Compound, Symmetry, Functional, Cell volume per atom [A^3/atom], observed
Ce2ScB6C3, P6/mmm, DFT (r2SCAN), 11, -
K2AlF5, P4/mmm, DFT (r2SCAN), 16, volume = 16.45 Å³/atom (diffraction)
tungsten iron cobalt phosphide (W2FeCoP2), Pmc2_1, DFT-PBE, 12, -
intermetallic AcNi2Sn2, P2_1/m, DFT-PBEsol, 21, -
(C2H8N)2(Br2)Br2, P-1, r²SCAN+rVV10, 12, -
cesium lanthanum yttrium chloride (Cs2La3YCl14), P2_1/m, r²SCAN+rVV10, 30, -
MgRh4Zn3, P4/mmm, DFT (r2SCAN), 14, -
Ba5SiO4Cl6, C2/c, r²SCAN+rVV10, 24, volume = 24.78 Å³/atom (diffraction)
arsenic triselenide, P-3m1, r²SCAN+rVV10, 23, As2Se3 (P21/c): volume = 25.62 Å³/atom (diffraction)
Te4O11F2, C2/c, DFT (r2SCAN), 12, -
CuPS3, C222, HSEsol, 19, -
PbTiGeO5, Fmmm, DFT (r2SCAN), 15, -
PmAu5Zn, I-4m2, DFT (r2SCAN), 19, -
lithium magnesium arsenide (Li4MgAs2), R-3m, DFT (r2SCAN), 16, -
intermetallic LaPd2Al3, P6/mmm, DFT (r2SCAN), 19, volume = 18.51 Å³/atom (diffraction)
Th3SiN, Pnma, DFT (r2SCAN), 24, -
C14 zirconium dialuminide, -, DFT-PBE, 18, -
weberite manganese pyroantimonate, -, r²SCAN+U, 12, volume = 11.81 Å³/atom (diffraction)
CsFe2TeSe2, Cmcm, r²SCAN+rVV10, 29, -
RhInSn, F-43m, DFT (r2SCAN), 21, -
titanium nitride (Ti9N), P-31m, DFT (r2SCAN), 16, -
rubidium iron chloride (RbFeCl3), C2/c, r²SCAN+U, 26, -
Ba5MoSi2O12, C2, DFT (r2SCAN), 18, -
calcium promethium oxide (CaPm2O4), Pbam, DFT (r2SCAN), 15, -